{"compound": "double perovskite cesium sodium scandium chloride", "method": "DFT-r2SCAN", "remark": "doubtful", "electron effective mass [m0]": 2.94}
{"compound": "4H-SiC", "space_group": "P63mc", "system": "-1.5% biaxial strain in the (0001) plane", "method": "CHGNet 0.3.0 (machine-learned potential)", "V/N [Å³ per atom]": 10, "measured": "unstrained SiC (R3m): volume 10.35 Å³/atom (diffraction)"}
{"compound": "TlGaSSe", "space_group": "R3m, No. 160", "method": "PBE+D3(BJ)", "density [g/cc]": 6.285, "mean nearest-neighbour distance [angstrom]": 2.536, "a-axis lattice constant [angstrom]": 3.842, "mean distance between the thallium site and the 4 closest atoms [angstrom]": 2.671}
{"compound": "Sn3PtS8", "system": "sheet", "method": "DFT-r2SCAN", "E_vac − E_CBM [eV]": 5.0}
{"compound": "Co₇Ir₃", "space_group": "P3m1, No. 156", "method": "PET-OMat-S (machine-learned potential)", "V/N [Å³ per atom]": 12}
{"compound": "Pb₁₁Bi", "space_group": "Pmm2, No. 25", "system": "-1.6% uniaxial strain along [001]", "method": "PET-MAD-S 1.6 (machine-learned potential)", "V/N [Å³ per atom]": 31}
{"compound": "CaSnO3", "space_group": "R3m", "system": "at 8 GPa", "method": "DFT (LDA)", "volume change [%]": -4.707}
{"compound": "Sn₃Si", "space_group": "P4̄m2, No. 115", "system": "-4.5% biaxial strain in the (100) plane", "method": "DFT (LDA)", "V/N [Å³ per atom]": 28}
{"compound": "cobalt monosilicide", "space_group": "Fm3̄m, No. 225", "method": "DFT-PBE", "heat of formation [eV atom⁻¹]": 0.1, "measured": "CoSi (cubic, P213): formation enthalpy -100.5 kJ/mol"}
{"compound": "GeZnSi2O6", "space_group": "R3", "method": "mBJ", "electron effective mass [m0]": 1.25}
{"compound": "TiMoN2", "space_group": "C2/m", "system": "+0.8% biaxial strain in the (100) plane", "method": "PET-MAD-S 1.6 (machine-learned potential)", "V/N [Å³ per atom]": 10}
{"compound": "MoRe", "space_group": "Pm3̄m, No. 221", "system": "at 16 GPa", "method": "DFT-PBEsol", "V/N [Å³ per atom]": 14}
{"compound": "Li4H3O3I", "space_group": "P21/m", "system": "on the lattice of Li4H3O3Br", "method": "HSE06@PBE", "theoretical smallest valence-to-conduction band gap at the same k-point [eV]": 5.870}
{"compound": "SnZnSSe", "system": "two-dimensional (2D) nanosheet", "method": "PET-MAD-S 1.6 (machine-learned potential)", "remark": "doubtful: it relaxed to a cell whose proportions differ from the given one's by over 8%; without LO-TO splitting", "top zone-centre optical mode [cm^-1]": 332}
{"compound": "titanium(IV) selenide", "system": "two-dimensional (2D) nanosheet, -0.5% biaxial strain in its plane", "method": "PET-OMat-S (machine-learned potential)", "ΔE vs. the undeformed cell [meV/atom]": 0.399, "average in-plane stress (tensile positive) [N/m]": -0.364}
{"compound": "Ta₂NbN₃", "space_group": "Imm2, No. 44", "system": "+2.4% uniaxial strain along [001]", "method": "DFT-PBEsol", "a-axis lattice constant [angstrom]": 2.909, "lattice parameter b [angstrom]": 17.15, "unit cell dimension c [angstrom]": 5.195, "density [g/cc]": 12.73, "mean nearest-neighbour distance [angstrom]": 2.216, "shortest Nb–neighbor distance in the first coordination shell [angstrom]": 2.220}